Crystal	Symmetry	Method	Remark	Result	lab value
CoSb3 skutterudite	-	BLYP	-	E_f -0.05 eV per atom	formation enthalpy = -66 kJ/mol, or -0.17 eV/atom (298 K, thermochemical tables)
tetragonal TlSe	I4/mcm	B3LYP	-	unit cell dimension a 8.494 Å; c-axis lattice parameter 7.261 Å	a = 8.02, c = 7 Å (tetragonal, single crystal, X-ray diffraction)
rock-salt TmAs	Fm-3m	r2SCAN0	-	average volume per atom 23.3 Å³ per atom	volume = 23.28 Å³/atom (diffraction)
EuCdGeS4	Ama2	BEEF-vdW	in its own antiferromagnetic order	magnetic moment 0.00 μ_B/atom	-